When ScGa2AlO6 (R3) (-2.25% biaxial strain in the (0001) plane, other dimensions held) is calculated with LDA, the theoretical smallest valence-to-conduction band gap at the same k-point is 4.888 eV.
We ran r2SCAN on boron tribromide (BBr3) (P6_3/m) (remark: doubtful) and found that its theoretical smallest valence-to-conduction band gap at the same k-point is 0.889 eV.
When a two-dimensional crystal of Mo2Se3Te is calculated with HSE06@PBE, the theoretical smallest valence-to-conduction band gap at the same k-point is 1.800 eV.
We ran PBE on SiGe3 (P-4m2) and found that its theoretical smallest valence-to-conduction band gap at the same k-point is 0.358 eV.
When aluminum vanadate (AlVO4) (I-4m2) (+1% isotropic strain within the (100) plane) is calculated with GW (G0W0@PBE), the theoretical smallest valence-to-conduction band gap at the same k-point is 1.791 eV.
We ran GW (G0W0@PBE) on CdBaF4 (P4/mmm) and found that its theoretical smallest valence-to-conduction band gap at the same k-point is 6.566 eV.
In experiments on CuBS2 (I-42d), the optical gap is 3.61 eV (at an unstated temperature, by diffuse reflectance, on a powder). We ran LDA on chalcopyrite CuBS2 and found that its theoretical smallest valence-to-conduction band gap at the same k-point is 1.629 eV.
When AlGaInSb3 (Imm2) (-2% isotropic strain within the (100) plane) is calculated with B3LYP, the theoretical smallest valence-to-conduction band gap at the same k-point is 1.221 eV.
We ran LDA on Ag2CaGeO4 (I-42m) (under uniaxial strain of +0.8% in the [100] direction) and found that its theoretical smallest valence-to-conduction band gap at the same k-point is 0.337 eV.
We ran r2SCAN on Ge2SiN4 (Pm) and found that its theoretical smallest valence-to-conduction band gap at the same k-point is 3.394 eV.
When zircon-type scandium phosphate (I4_1/amd) (under uniaxial strain of +0.75% in the [110] direction) is calculated with HSE06, the theoretical smallest valence-to-conduction band gap at the same k-point is 7.117 eV.
We ran GW (G0W0@PBE) on 3R-RhCuO2 (under uniaxial strain of +1.6% in the [1-100] direction) and found that its theoretical smallest valence-to-conduction band gap at the same k-point is 1.871 eV.